r2SCAN+rVV10 predicts that LaHfO [No. 51] has a density of 9.87 g/cm³, an energy above competing phases of 20 meV/atom, a cohesive energy of 6.66 eV/atom and a states at Fermi level of 0.52 per eV per atom.
r2SCAN+rVV10 predicts that MnRh3Sb4 [No. 10] has a formation energy of -0.45 eV per atom.
DFT-r2SCAN gives Ba3GaTiN4 [No. 15] a volume of 20.1 Å³ per atom.
DFT-r2SCAN predicts that double perovskite Nd2MgIrO6 has a density of 8.22 g/cm³ and an energy above competing phases of -10 meV/atom.
r2SCAN+U predicts that CuFe5O8 [No. 216] has a magnetic moment of 1.07 μB per atom. Experiment gives Cu0.5Fe2.5O4 (alloy, Fd-3m) a saturation moment per atom of 0.7143 μB (10 K, saturation magnetization).
DFT-HSE06 gives Ca3NbO5 [P21/c] a calculated band gap of 2.06 eV.
DFT-r2SCAN predicts that Nb4Fe5Sb4(221) surface [No. 215] has a surface energy of 1.71 J/m².
DFT-r2SCAN gives Ni5B3 [No. 140] a formation energy of -0.25 eV per atom.
DFT-r2SCAN predicts that V9InSn2 [No. 131] has a density of 7.04 g/cm³, an energy above competing phases of 17 meV/atom, a cohesive energy of 4.34 eV/atom and a states at Fermi level of 0.64 per eV per atom.
DFT-r2SCAN predicts that Ga4Ge3 [No. 176] has a density of 4.31 g/cm³, an energy above competing phases of 204 meV/atom and a cohesive energy of 3.08 eV/atom.
DFT-HSE06 gives Mn5O8 [No. 148] a volume of 10.6 Å³ per atom. Experiment gives Mn5O8 (C2/m) a volume of 10.42 Å³/atom (diffraction).
DFT-HSE06 gives BaMn2N2 [No. 62] a calculated least direct gap of 1.36 eV.
DFT-r2SCAN gives Ni4Pd3Cu [No. 166] a magnetic moment of 0.51 μB per atom.
r2SCAN+U gives Fe2ScF9 [P-3m1] a density of 3.02 g/cm³ and an energy above competing phases of 12 meV/atom.
DFT-r2SCAN gives TaCo3 [No. 51] (remark: the magnetic order is undecided) a largest atomic moment of 1.89 μB, a magnetisation of 1.06 T, a size of the spin polarisation at Fermi level of 22 % and a lead of parallel spins over the best other order of 1 meV per magnetic atom.
DFT-r2SCAN predicts that Zr3Ti2Mn3 [No. 194] has a volume of 18.1 Å³ per atom.
r2SCAN+rVV10 predicts that Na2Sn2Se3(110) surface [No. 9] has a surface energy of 0.34 J/m².
DFT-r2SCAN predicts that A15 Nb3Si(111) surface has a work function of 3.75 eV.
DFT-r2SCAN gives half-Heusler ScNiSb a volume of 18.7 Å³ per atom.
DFT-r2SCAN gives Sc4MgFe2Ni [No. 139] a bulk modulus of 77 GPa.
DFT-r2SCAN predicts that Fe2Ir4ZnAl(001) surface [No. 123] has a surface energy of 2.73 J/m².
a learned potential gives Ti4MoNi3 [Im-3m] (pair: Mo Ni) a cost of the cheapest exchange of two atoms by a learned potential, in cells that it relaxed and DFT didn't of 0.15 eV and a height of the lowest other order in the smallest cells, or in any if it lies clearly below the crystal, by a learned potential, in cells that it relaxed and DFT didn't of -8 meV per atom.
r2SCAN+U gives MgVO3 [No. 74] a density of 3.76 g/cm³ and an energy above competing phases of 37 meV/atom.
DFT-PBEsol gives TiNb2S4 [No. 58] a formation energy of -1.36 eV per atom.
DFT-PBEsol gives Re3Si [No. 167] a magnetic moment of 0.00 μB per atom.
r2SCAN+U predicts that Sr2BiFeO6 [No. 11] has a density of 6.67 g/cm³ and an energy above competing phases of 31 meV/atom.
DFT-r2SCAN gives LaFe2Co11 [No. 127] a magnetic moment of 1.75 μB per atom.
DFT-HSE06 predicts that Al(SCN)3 [No. 162] has a calculated least direct gap of 2.07 eV.
RPBE predicts that BeCrO3 [Pmn21] (compare: mixture) has a volume in RPBE of 8.85 Å³ per atom, a formation energy in RPBE of -2.041 eV per atom and a largest moment on an atom in RPBE of 1.79 μB.
r2SCAN+rVV10 predicts that Al2NbVTe6 [No. 156] has a density of 5.55 g/cm³, an energy above competing phases of 75 meV/atom and a cohesive energy of 3.91 eV/atom.
r2SCAN+rVV10 gives Ag4P3 [No. 11] a magnetic moment of 0.00 μB per atom.
DFT-r2SCAN predicts that V2Os2H3 [No. 55] has a magnetic moment of 0.00 μB per atom.